HSE06 run on CdO4Zn3 [P3m1] finished: computed direct band gap = 1.71 eV, computed E_gap with SO coupling = 1.70 eV; vs measured: CdO4Zn3 (alloy, P63mc): band gap = 2.46 eV (film, near-band-edge luminescence)
HSE06 run on pyrochlore La2O7Ti2 finished: computed direct band gap = 4.47 eV, ρ = 5.75 g/cc, formation energy ΔE_cp relative to the most competing phases = 60 meV atom⁻¹; vs measured: La2O7Ti2 (P21): density = 5.6 g/cm³; La2O7Ti2 (monoclinic perovskite, P21): band gap = 3.8 eV
HSE06 run on cubic O3Y2 finished: computed direct band gap = 5.68 eV; vs measured: band gap = 5.6 eV (approximate)
HSE06+D3 run on Bi2OSe2 [P4/nmm] finished: computed direct band gap = 1.02 eV, computed E_gap with SO coupling = 0.38 eV, ρ = 8.60 g/cc, formation energy ΔE_cp relative to the most competing phases = 37 meV atom⁻¹